{"formula": "calcium iridate (CaIrO3)", "sg": "Cmcm", "xc": "vdW-DF2", "Ir spin magnetic moment m_s [Bohr magnetons]": 0.40}
{"formula": "α-lithium iridate", "sg": "C2/m", "xc": "rev-vdW-DF2", "Ir spin magnetic moment m_s [Bohr magnetons]": 0.51, "experiment": "ordered moment 0.4 μB (for Ir, 5.9 K, neutron powder diffraction)"}
{"formula": "B2 LuIr", "xc": "vdW-DF-cx", "Ir spin magnetic moment m_s [Bohr magnetons]": 0.00}
{"formula": "HoIr", "sg": "Pm-3m", "xc": "rVV10", "remark": "4f moments left out", "Ir spin magnetic moment m_s [Bohr magnetons]": 0.00}
{"formula": "B2 YIr", "sg": "Pm-3m", "xc": "HSE06+D3", "Ir spin magnetic moment m_s [Bohr magnetons]": 0.27}
{"formula": "rutile iridium oxide", "xc": "BEEF-vdW", "Ir spin magnetic moment m_s [Bohr magnetons]": 0.00}
{"formula": "sodium iridate (Na2IrO3)", "sg": "C2/m", "xc": "optB86b-vdW", "Ir spin magnetic moment m_s [Bohr magnetons]": 0.45, "experiment": "ordered moment 0.22 μB (single crystal, for Ir, single-crystal neutron diffraction)"}
{"formula": "ZrIr", "sg": "Pm-3m", "xc": "revPBE", "Ir spin magnetic moment m_s [Bohr magnetons]": 0.00}